Calculated properties

crystal; symmetry; system; functional; calculated smallest direct gap [eV]; measured
(100)-oriented LiBiSeTe surface; Pmn2_1; 8.9 Å film; r2SCAN; 0.974; -
Ta2O5; Cmmm; (010) surface, 19.7 Å film; PBEsol; 1.950; bulk Ta2O5 (Amm2): band gap 4.0 eV (powder, diffuse reflectance)
YScInN3; Imm2; -; HSE06; 2.738; -
(11-20)-oriented CdZn2O3 surface; P3m1; 10.1 Å film; PBE; 0.791; -
(100)-oriented PbCdSe2 surface; Pmn2_1; 6.1 Å film; HSE06@PBE; 1.348; -
Ga2TeSe; P3m1; two-dimensional structure, 2 layers; r2SCAN+D3(BJ); 1.379; GaTe0.5Se0.5 (alloy, monoclinic, C2/m): band gap 1.8 eV (nanostructure, photoluminescence)
gallia; -; thin (0001)-oriented layer, about 9 Å thick, with Y for the outermost Ga; GLLB-SC; 5.861; -
(010)-oriented GaAlSe3 surface; Cm; 3.8 Å film; PBEsol; 0.927; -
Cd2SSe; P6_3mc; -; HSE06@PBE; 1.526; -
HfZrS4; C2/m; two-dimensional structure, 1 layer; HSE06@PBE; 2.210; -
In2Te5; I4/m; -; PBE; 0.874; -
(110)-oriented rock-salt lead sulphide surface; -; 16.7 Å film; GLLB-SC; 1.813; bulk PbS (rocksalt, Fm-3m): smallest direct gap 0.41 eV (300 K)
(110)-oriented lanthanum tantalate surface; C2/m; 7.7 Å film; revPBE; 4.363; -
zircon-type LuVO4; I41/amd; (110) surface, 10.0 Å film; HSE06; 4.239; bulk LuVO4 (I41/amd): band gap 3.76 eV (optical absorption)
(010)-oriented Cd2ZnS2Se surface; Cm; 8.0 Å film; revPBE; 1.980; -
yttrium niobate; P2/c; -; PBEsol; 3.715; YNbO4 (C2/c): optical gap 4.4 eV (at an unstated temperature, from Tauc plots of transmittance, on a single crystal)
(100)-oriented Cd2ZnTe3 surface; Imm2; 6.7 Å film; r2SCAN; 1.990; -
InAlAsSb; P3m1; (11-20) surface, 13.0 Å film; HSE06; 1.442; -
W3S4Se2; Cm; two-dimensional structure, 2 layers; HSE06@PBE; 1.859; -
potassium hexafluoroarsenate; R-3; -; HSE06@PBE; 7.994; -
(10-10)-oriented AgLiCl2 surface; R-3m; 5.4 Å film; HSE03; 3.558; -
(100)-oriented BaSeS3 surface; P2_1/m; 5.4 Å film; GLLB-SC; 2.925; -
InGaSSe; R3m; -; PBE0@PBE; 1.641; -
CdZnSSe; R3m; -; HSE06@PBE; 1.526; Cd0.5Zn0.5S0.5Se0.5 (wurtzite, P63mc): band gap 2.43 eV (film, 300 K, optical transmission)